Computed values

When CSi₃ [P3m1] is calculated with r2SCAN, the ρ is 2.717 g/cm3, the average nearest-neighbor distance is 2.026 angstrom, the length of lattice vector a is 3.404 angstrom, the c is 5.864 angstrom and the average distance from the C site to its 4 nearest neighbors is 2.010 angstrom. We ran PBEsol on Li₅AsO [F4̄3m] and found that its ρ is 1.990 g/cm3, its average nearest-neighbor distance is 2.074 angstrom, its length of lattice vector a is 7.485 angstrom and its average distance from the As site to its 16 nearest neighbors is 3.132 angstrom. When ZrHfMoSi₆ [P2] is calculated with PBEsol, the ρ is 6.564 g/cm3, the average nearest-neighbor distance is 2.577 angstrom, the length of lattice vector a is 4.810 angstrom, the b-axis length is 6.664 angstrom, the c is 4.850 angstrom and the lattice parameter β (conventional cell) is 119.6 °. Measurements on unstrained EuTiO3 (perovskite type, Pm-3m) find a density of 6.952 g/cm³ (X-ray cell volume). We ran PBEsol on EuTiO₃ [Pm3̄m] (+1.5% biaxial strain in the (001) plane) and found that its ρ is 6.903 g/cm3, its average nearest-neighbor distance is 2.107 angstrom, its minimum first-shell distance around Eu is 2.752 angstrom, its maximum first-shell bond length around europium is 2.784 angstrom and its strain along the (001) plane normal is -0.841 %. We ran r2SCAN on Li2TaNbO6 [Fm-3m] and found that its ρ is 5.238 g/cm3, its average nearest-neighbor distance is 2.128 angstrom, its length of lattice vector a is 7.865 angstrom and its average distance from the Li site to its 12 nearest neighbors is 2.781 angstrom. We ran LDA on ZnSnN2 [R3m] and found that its ρ is 6.706 g/cm3, its average nearest-neighbor distance is 2.019 angstrom, its length of lattice vector a is 3.352 angstrom, its c is 16.20 angstrom and its average distance from the Sn site to its 4 nearest neighbors is 2.073 angstrom. We ran PBEsol on Fe5Mn4Pt [P4/mmm] and found that its ρ is 10.32 g/cm3, its average nearest-neighbor distance is 2.420 angstrom, its length of lattice vector a is 2.756 angstrom, its c is 14.70 angstrom and its Mn-site bond distance averaged over the first neighbor shell is 2.485 angstrom. When Ru₃Cu₂NiAl₆ [Cmmm] is calculated with r2SCAN, the ρ is 6.960 g/cm3, the average nearest-neighbor distance is 2.540 angstrom, the length of lattice vector a is 4.278 angstrom, the b-axis length is 12.84 angstrom, the c is 5.656 angstrom and the average distance from the Cu site to its 14 nearest neighbors is 2.749 angstrom. Measurements on SrPd2Ge2 (I4/mmm) find a = 4.397, c = 10.065 Å (ThCr2Si2-type body-centered tetragonal, X-ray powder diffraction). When SrPd₂Ge₂ [I4/mmm] is calculated with PBEsol, the ρ is 7.605 g/cm3, the average nearest-neighbor distance is 2.677 angstrom, the length of lattice vector a is 4.360 angstrom, the c is 10.24 angstrom and the average distance from the Pd site to its 4 nearest neighbors is 2.507 angstrom. When Ba₂BiTaO₆ [R3̄] (+0.8% biaxial strain in the (10-10) plane) is calculated with PBEsol (remark: doubtful: the cells may differ in a second way, such as a distortion that only some of them made, so their differences needn't come from the stated change), the ρ is 8.040 g/cm3, the average nearest-neighbor distance is 2.171 angstrom and the strain along the (101̄0) plane normal is -1.359 %. When WNbSSe₃ [P3m1] is calculated with r²SCAN+D3(BJ), the ρ is 7.334 g/cm3, the average nearest-neighbor distance is 2.520 angstrom, the length of lattice vector a is 3.347 angstrom, the c is 12.74 angstrom and the average distance from the Nb site to its 6 nearest neighbors is 2.523 angstrom. In experiments on NiTe (NiAs type, P63/mmc), the density is 8.5 g/cm³ (X-ray density, X-ray powder diffraction). When NiTe [R3̄m] is calculated with PBE+D3(BJ), the ρ is 8.071 g/cm3, the average nearest-neighbor distance is 2.468 angstrom, the length of lattice vector a is 3.797 angstrom, the c is 18.41 angstrom and the average distance from the Ni site to its 6 nearest neighbors is 2.468 angstrom. We ran PBE on Zr₆HfGeO₁₆ [C2] and found that its ρ is 6.398 g/cm3, its average nearest-neighbor distance is 1.999 angstrom, its length of lattice vector a is 11.79 angstrom, its b-axis length is 5.092 angstrom, its c is 10.17 angstrom and its lattice parameter β (conventional cell) is 116.2 °. Measurements on unstrained GaN (zincblende, F-43m) find a density of 6.095 g/cm³. When cubic GaN (+3% biaxial strain in the (110) plane) is calculated with r2SCAN, the ρ is 5.845 g/cm3, the average nearest-neighbor distance is 1.963 angstrom, the minimum first-shell distance around N is 1.963 angstrom, the maximum first-shell bond length around nitrogen is 1.993 angstrom and the strain along the (110) plane normal is -1.436 %. We ran r2SCAN on SnGe [F4̄3m] and found that its ρ is 5.526 g/cm3, its average nearest-neighbor distance is 2.653 angstrom, its length of lattice vector a is 6.127 angstrom and its average distance from the Sn site to its 4 nearest neighbors is 2.653 angstrom. We ran LDA on MgCdTe₂ [P3m1] and found that its ρ is 4.957 g/cm3, its average nearest-neighbor distance is 2.768 angstrom, its length of lattice vector a is 4.528 angstrom, its c is 7.394 angstrom and its average distance from the Te site to its 4 nearest neighbors is 2.773 angstrom. We ran PBEsol on Li₄Rh₂HgPb [R3m] and found that its ρ is 8.586 g/cm3, its average nearest-neighbor distance is 2.668 angstrom, its length of lattice vector a is 4.441 angstrom, its c is 21.79 angstrom and its average distance from the Hg site to its 8 nearest neighbors is 2.709 angstrom. In the lab, CrTe (P63/mmc) shows a = 3.98, c = 6.21 Å (NiAs type (B8)). When hexagonal CrTe is calculated with PBE (remark: not the ground state), the ρ is 6.676 g/cm3, the average nearest-neighbor distance is 2.825 angstrom, the length of lattice vector a is 4.147 angstrom, the c is 6.000 angstrom and the average distance from the Cr site to its 8 nearest neighbors is 2.869 angstrom. We ran PBEsol on VMnC [I4̄m2] and found that its ρ is 6.547 g/cm3, its average nearest-neighbor distance is 1.913 angstrom, its length of lattice vector a is 3.934 angstrom, its c is 7.727 angstrom and its average distance from the V site to its 3 nearest neighbors is 1.961 angstrom. When GaIn₂N₃ [P3m1] is calculated with PBEsol, the ρ is 6.691 g/cm3, the average nearest-neighbor distance is 2.046 angstrom, the length of lattice vector a is 3.410 angstrom, the c is 8.411 angstrom and the average distance from the In site to its 4 nearest neighbors is 2.133 angstrom. We ran LDA on SbNbTe₄ [Cmmm] and found that its ρ is 6.319 g/cm3, its average nearest-neighbor distance is 2.771 angstrom, its length of lattice vector a is 9.857 angstrom, its b-axis length is 9.862 angstrom, its c is 3.920 angstrom and its average distance from the Te site to its 3 nearest neighbors is 2.853 angstrom. When InGaP2 [P3m1] is calculated with PBE, the ρ is 4.334 g/cm3, the average nearest-neighbor distance is 2.437 angstrom, the length of lattice vector a is 4.042 angstrom, the c is 6.675 angstrom and the average distance from the P site to its 4 nearest neighbors is 2.486 angstrom. When TiScO₃ [R3c] is calculated with LDA, the ρ is 4.426 g/cm3, the average nearest-neighbor distance is 1.977 angstrom, the length of lattice vector a is 5.148 angstrom, the c is 13.81 angstrom and the average distance from the Sc site to its 6 nearest neighbors is 2.109 angstrom. Experiment gives Fe (cubic) a density of 7.86 g/cm³ (293 K). We ran PBEsol on hcp Fe [P6₃/mmc] and found that its ρ is 9.450 g/cm3, its average nearest-neighbor distance is 2.378 angstrom, its length of lattice vector a is 2.429 angstrom, its c is 3.840 angstrom and its shortest interatomic distance involving Fe is 2.378 angstrom.